Simulation summary

monoclinic CSnO4 in C2, #5 by SevenNet-0 (machine-learned potential) => V/N 11.3 Å3/atom
Na2SrV4 in Ima2 by PBE => E_f 0.75 eV/atom
1T-HfS2 in P-3m1, #164, -3% biaxial strain parallel to (0001) by optB88-vdW => computed band-gap energy 0.82 eV; vs measured: unstrained HfS2 (P-3m1): band gap 2.06 eV (20 K, transmittance and thermoreflectance)
monoclinic SnRuSr2O6 in C2/m, #12, [010], [001] shear strain component = +3% by PBEsol => net spin moment 0.20 μB/atom
tetragonal Al2AsP in P-4m2, #115 by PBEsol => computed Eg^dir 1.375 eV
hexagonal GaBN2 in P-6m2, #187 by vdW-DF-cx => direction-averaged hole mass mh (harmonic mean) 0.546 m_0
tetragonal Hf2BaSrO6 in P4/mmm, #123 by PBE (remark: doubtful: it includes the strain energy of another functional's geometry) => E_f -3.43 eV/atom
hcp Ag in P63/mmc by r2SCAN => V/N 17.4 Å3/atom; vs measured: volume 17.81 Å³/atom (diffraction)
trigonal AgNaCl2 in P-3m1, #164, -1.5% biaxial strain parallel to (0001) by HSE06@PBE => computed Eg^dir 3.118 eV
NaBiTi2O6 in R3, +1.6% uniaxial strain along [0001], other dimensions held by PBEsol => strain energy 1.574 meV/atom, axial stress under uniaxial loading (tensile positive) 2.638 GPa
trigonal NbHf2O6 in P-3m1, #164 by PBEsol => V/N 10.5 Å3/atom
monoclinic Pb3MgS2Se2 in Cm, #8 by PBE => computed band-gap energy 0.60 eV